First-principles data

| compound | space group | system | functional | remark | volume per atom [A^3/atom] | measured |
|---|---|---|---|---|---|---|
| AuIn | I4<sub>1</sub>/amd, no. 141 | - | DFT (PBEsol) | - | 19.8 | - |
| KRbLi2Cd2O4 | Cm | - | r²SCAN-L | - | 15.1 | - |
| KH<sub>2</sub>N | P2<sub>1</sub>/m, no. 11 | - | PET-MAD-S 1.6 (machine-learned potential) | - | 13.0 | volume = 13.86 Å³/atom (diffraction) |
| AuNiS<sub>2</sub> | R-3m, no. 166 | - | hybrid DFT (HSE06) | - | 17.3 | - |
| CaAl<sub>2</sub>Ge<sub>2</sub> | P-3m1, no. 164 | - | hybrid DFT (HSE06) | - | 21.7 | volume = 21.68 Å³/atom (293 K, diffraction) |
| TiCuCoAl | F-43m | - | SCAN | doubtful: a missing or small moment may come from starting with too little spin, or none | 12.5 | - |
| Ti<sub>2</sub>RuZn | P4/mmm, no. 123 | [001] axis strained uniaxially by +2% | hybrid DFT (HSE06) | - | 14.9 | - |
| BaZnGa | P-6m2, no. 187 | - | DFT (r2SCAN) | - | 28.6 | - |
| face-centered cubic Pd | - | ε<sub>biax</sub> = +1.5% in the (111) plane | GFN1-xTB (tight binding) | - | 16.0 | unstrained Pd (Fm-3m): volume = 14.75 Å³/atom (diffraction) |
| Ir | I4/mmm, no. 139 | - | SCAN | - | 14.1 | Ir (Fm-3m): volume = 14.15 Å³/atom (diffraction) |
| Nb<sub>2</sub>Ru | I4/mcm, no. 140 | - | MACE-MPA-0 (machine-learned potential) | - | 17.2 | - |
| MgZnPbSnS<sub>4</sub> | P2/m, no. 10 | [010] axis strained uniaxially by +2.4% | DFT (r2SCAN) | - | 21.3 | - |
| Nb<sub>2</sub>In | I4/mmm, no. 139 | - | r²SCAN+SOC | - | 19.3 | - |
| TiNbCr<sub>4</sub> | F-43m, no. 216 | - | DFT (r2SCAN) | - | 13.5 | - |
| Al3GaN2As2 | Amm2 | - | PET-OMAD-S (machine-learned potential) | - | 15.9 | - |
| B3 BeS | - | ε<sub>biax</sub> = -2% in the (111) plane | MACE-MPA-0 (machine-learned potential) | - | 14.0 | - |
| Lu2OSeF2 | R-3m | +2% biaxial strain in the (11-20) plane | r²SCAN+SOC | - | 15.1 | - |
| Ru2Ni | C2/c | - | r²SCAN+rVV10 | - | 12.4 | - |
| HfNb<sub>2</sub>MoC<sub>4</sub> | P2/m, no. 10 | - | DFT (r2SCAN) | - | 11.3 | - |
| NbLiCu<sub>4</sub> | F-43m, no. 216 | - | PET-OMat-S (machine-learned potential) | - | 13.4 | - |
| Co2Ni2GeTi | P4mm | - | MACE-MPA-0 (machine-learned potential) | doubtful: it relaxed to a cell whose proportions differ from the given one's by over 8% | 12.6 | - |
| HfZr<sub>2</sub>PbO<sub>8</sub> | I-42m, no. 121 | under an applied pressure of 5 GPa | DFT (PBEsol) | - | 11.2 | - |
| Au2CdSnS4 | I-42m | - | HISS | - | 23.9 | - |
| Ag<sub>2</sub>ZnCl<sub>4</sub> | I-4, no. 82 | - | HISS+SOC | - | 27.6 | - |
| wurtzite AlSb | - | - | DFT (r2SCAN) | - | 29.5 | AlSb (F-43m): volume = 28.86 Å³/atom (diffraction) |
| In<sub>2</sub>B<sub>2</sub>PSb<sub>3</sub> | P3m1, no. 156 | - | DFT (r2SCAN) | - | 23.8 | - |
| TiRuAgPt | Pmmm | - | TPSS | - | 15.0 | - |
| Sr<sub>2</sub>Mg<sub>2</sub>Au<sub>2</sub>Si<sub>3</sub>Ge | C2, no. 5 | - | DFT (PBEsol) | - | 20.3 | - |
| Ti<sub>3</sub>HfC<sub>2</sub>N<sub>2</sub> | Cmmm, no. 65 | - | DFT (PBEsol) | - | 10.2 | - |
| GaAl5N4P2 | P3m1 | - | DFT (PBEsol) | - | 13.3 | - |
| Ta2V3Mn | R-3m | - | hybrid DFT (HSE06) | - | 14.3 | - |
| 3R-NbS2 | R3m | - | r²SCAN+D3(BJ) | - | 19.4 | - |